Computed values

Formula & Symmetry & Case & experiment & Functional & Remark & Result \\
\hline
Fe5Al3 & Cmmm & - & - & DFT (LDA) & - & net magnetization 0.39 μB per atom \\
pyrochlore-type Sc2Si2O7 & - & applied [001]–[110] shear of +2.25% & - & HSE03 & - & calculated smallest valence-to-conduction band gap at the same k-point 5.419 eV \\
FeIr6Cu & P4/mmm & - & - & DFT-r2SCAN & doubtful; without LO-TO splitting & highest-frequency Γ mode without LO–TO splitting 219 cm⁻¹ \\
ordered W0.75Mo0.25O3 & I4mm & - & - & PET-OMAD-S (machine-learned potential) & - & V/N 13.9 Å3/atom \\
WMo3S7Te & Pm & - & - & GFN1-xTB (tight binding) & doubtful: it relaxed to a cell whose proportions differ from the given one's by over 8% & directionally averaged hole effective mass (harmonic mean) 1.650 m₀ \\
CdCu3S3Se & Pmm2 & - & - & DFT-r2SCAN & - & D(E) averaged from about 0.2 eV below to about 0.2 eV above EF 0.730 states/eV per atom \\
Hf5MoRu4 & P4/mmm & - & - & SevenNet-l3i5 (machine-learned potential) & - & elastic modulus C44 28.39 GPa; polycrystalline Poisson's ratio ν (Hill average) 0.412; isotropic aggregate VP 4.266 km s⁻¹; speed of sound (shear waves, polycrystal) 1.654 km s⁻¹; ΘD (elastic) 215.5 K \\
C10H8N2O2S & P-1 & - & - & mBEEF & doubtful & conduction-band effective mass 4.43 m₀ \\
4H-Ag & P63/mmc & [11-20] axis strained uniaxially by -1% & unstrained Ag (P63/mmc): volume = 18.04 Å³/atom (diffraction) & GFN1-xTB (tight binding) & - & V/N 18.9 Å3/atom \\
PuCoC2 & Amm2 & +2.25% equibiaxial strain in (001), other strain components zero & - & CHGNet 0.3.0 (machine-learned potential) & - & lowest zone-centre optic mode frequency (negative when imaginary) 116.8 cm⁻¹ \\
PtV2Se6 & C2/m & spins alternating (010) planes & - & r2SCAN+D3(BJ) & - & D(E) averaged from about 0.4 eV below to about 0.4 eV above EF 0.549 states/eV per atom; maximum local spin moment 1.337 μ_B; total energy referenced to the ferromagnetically initialised calculation 123.0 meV per V atom \\
ordered Zn0.25Cd0.75S & Pm & - & - & DFT-HSE06 & - & E_onset (α = 10 μm⁻¹) 4.028 eV; reflectance R at λ = 589 nm 16.03 %; 589 nm refractive index 2.336; imaginary part of the refractive index at 589 nm 0.001; 193 nm refractive index 2.349; imaginary part of the refractive index at 193 nm 1.315 \\
SrRuFeO6 & P-31c & - & - & CHGNet 0.3.0 (machine-learned potential) & - & V/N 13.8 Å3/atom \\
SrPdSe & I41md & - & - & PET-OMat-S (machine-learned potential) & without LO-TO splitting & highest-frequency Γ mode without LO–TO splitting 182 cm⁻¹ \\
Ru2Co4Ag & R3m & - & - & optPBE-vdW & doubtful: it includes the strain energy of another functional's geometry & formation energy 0.29 eV atom⁻¹ \\
SrAl2ZrO6 & P4/mmm & - & - & DFT-PBEsol & - & formation energy -3.07 eV atom⁻¹ \\